Simulation summary

| compound | space group | functional | r2SCAN gap with the coupling [eV] | measured |
|---|---|---|---|---|
| Cs2CdSnTe4 | I-42m | r2SCAN with spin–orbit coupling | 0.93 | - |
| C₂₂H₁₄ | P2₁ | r2SCAN with spin–orbit coupling | 2.42 | optical gap 3.2 eV (20 K, transmission EELS) |
| GaSbS3 | Pnma | r2SCAN with spin–orbit coupling | 1.65 | - |
| K2ZrAs2S6 | P-3 | r2SCAN with spin–orbit coupling | 2.01 | - |
| Rb₃SrMg₂Cl₉ | P3̄m1 | r2SCAN with spin–orbit coupling | 5.70 | - |
| NaBe₂AsH₂ | P2₁/m | r2SCAN with spin–orbit coupling | 3.02 | - |
| Ca₂BeP₂ | Cmc2₁ | r2SCAN with spin–orbit coupling | 0.11 | - |
| Fr₃(B₁₂H₁₂)I | R3̄m | r2SCAN with spin–orbit coupling | 4.49 | - |
| C₁₃H₁₁BrN₂O₃S | P2₁ | r2SCAN with spin–orbit coupling | 2.29 | - |
| Ca₂(CO₃)F₂ | Pbcn | r2SCAN with spin–orbit coupling | 6.01 | - |
| K₆SI₂Cl₂ | C2/m | r2SCAN with spin–orbit coupling | 2.47 | - |
| BaTiO₃ | P6₃/mmc | r2SCAN with spin–orbit coupling | 2.24 | BaTiO3 (tetragonal, P4mm): band gap 3.2 eV |
| C₅H₁₀ClN₃ | P2₁/c | r2SCAN with spin–orbit coupling | 4.68 | - |
| RbSnPS₄ | P2₁/m | r2SCAN with spin–orbit coupling | 2.00 | - |
| ZnHfF₆ | Fm3̄m | r2SCAN with spin–orbit coupling | 6.83 | - |
| C28H22N4O2 | P-1 | r2SCAN with spin–orbit coupling | 2.70 | - |
| double half-Heusler Ti₂FeNiSb₂ | - | r2SCAN with spin–orbit coupling | 0.75 | - |
| α-Rb₂Te | - | r2SCAN with spin–orbit coupling | 2.19 | Rb2Te (phase not stated): band gap 3.3 eV |
| PtSiS | Pbca | r2SCAN with spin–orbit coupling | 1.43 | - |
| AgBiP2O7 | P21/c | r2SCAN with spin–orbit coupling | 2.88 | - |
| C₉H₈O | P2₁/c | r2SCAN with spin–orbit coupling | 2.68 | - |
| Sr₂H₃B₅O₁₁ | C2 | r2SCAN with spin–orbit coupling | 6.18 | - |
| RbTlCaF₄ | I4mm | r2SCAN with spin–orbit coupling | 4.41 | - |
| C₁₆H₄N₄Cl₄ | P1̄ | r2SCAN with spin–orbit coupling | 1.70 | - |